| compound | symmetry | theory | mean atomic volume [Å^3/atom] | measured |
|---|---|---|---|---|
| CaS (calcium sulphide) | P6₃/mmc | DFT-PBE | 28.3 | CaS (Fm-3m): volume 23.03 Å³/atom (diffraction) |